Calculated properties

formula; space group; system; method; result; experimental value
CeRh2GeSi; I4mm; -; r2SCAN meta-GGA; cell volume per atom 17.5 Å3/atom; -
AgIn3As2Se2; Fmm2; -; r2SCAN+rVV10; total magnetic moment per atom 0.00 μ_B/atom; -
pilsenite (Bi4Te3); -; -; r2SCAN+rVV10; formation energy from the elements -0.20 eV per atom; -
BaCu2Sb2; I4/mmm; -; r2SCAN meta-GGA; calculated energy gap 0.00 eV; -
CoIr3; I4/mmm; isolated Ti solute atom; r2SCAN meta-GGA; "enthalpy of solution of Ti -2.63 eV; titanium solution energy E_sol at saturation 0.65 eV; Ti impurity relaxation volume Ω_rel 3.4 Å^3"; -
orthorhombic magnesium germanium nitride; -; -; G0W0@r2SCAN; calculated G0W0 band gap 4.63 eV; MgGeN2 (Pna21): band gap = 4.28 eV (film, optical transmittance)
TiMn2B4; Immm; -; r2SCAN meta-GGA; "elongation of the Wulff shape 1; flatness of the Wulff construction 1.22; area-averaged γ of the equilibrium crystal shape (ECS) 2.649 J m⁻²; 5 nm particle formation energy -0.528 eV per atom; equilibrium morphology sphericity 0.90"; -
Sc16GaGe7Se32; P-43m; -; HSEsol; total magnetic moment per atom 0.00 μ_B/atom; -
CaCdSiSe4; Ama2; -; r2SCAN+rVV10; total magnetic moment per atom 0.00 μ_B/atom; -
LaBi3Te6; P21/m; (10-1) face; r2SCAN meta-GGA; ionization potential (IP) 4.45 eV; -
Ag2BeSnS4; I-4; -; HSE06+D3; calculated energy gap 2.22 eV; -
Cu2CdGeTe2S2; C2; (100) face; r2SCAN+rVV10; ionization potential (IP) 4.92 eV; -
Cu6ZnSi; P-6m2; -; r2SCAN with the RPA's correction; RPA-corrected mean E_vac for a set of vacancies 0.81 eV; -
ordered Sn0.25Ge0.75; P-4m2; isolated As solute atom; r2SCAN meta-GGA; "enthalpy of solution of As 0.28 eV; arsenic solution energy E_sol at saturation 0.43 eV; As impurity relaxation volume Ω_rel 7.7 Å^3; heat of solution at saturation minus that from the element 0.15 eV"; -
Ti4Ge3Si; P21/m; interstitial C; r2SCAN meta-GGA; "C binding energy (one added atom) -1.51 eV; lattice volume expansion due to a single carbon interstitial 6.7 Å^3; M_tot(host cell + one C atom) − M_tot(host cell) 0.00 Bohr magnetons"; -
W5Pt3; Cmmm; (221) surface; r2SCAN meta-GGA; specific surface energy 2.67 J m⁻²; -
Bi3SiS6; Cmc21; -; r2SCAN+rVV10; total magnetic moment per atom 0.00 μ_B/atom; -
Sr3Pd2O5; Immm; -; r2SCAN meta-GGA; bulk modulus B0 114 GPa; -
alpha-SrSiO3; C2/c; (100) surface; r2SCAN+rVV10; specific surface energy 1.00 J m⁻²; -
KPN2; I-42d; (110) face; r2SCAN+rVV10; specific surface energy 1.32 J m⁻²; -
LuYO2(O2); Cm; -; an estimate of Ce³⁺'s light (r2SCAN+U ΔSCF and a learned potential's force constants, scaled to measurement); estimated Ce³⁺ 5d–4f photoluminescence (PL) energy 2.46 eV; -
Sr2Pd2In; C2/c; V(Sr)^×; r2SCAN meta-GGA; total magnetic moment change ΔM upon vacancy formation 0.00 Bohr magnetons; -
Pd3Au5; Cmmm; (110) surface; RPBE; WF 4.99 eV; -
Cd4SeS3; Pmn21; -; r2SCAN meta-GGA; r2SCAN high-frequency relative permittivity 5.63; -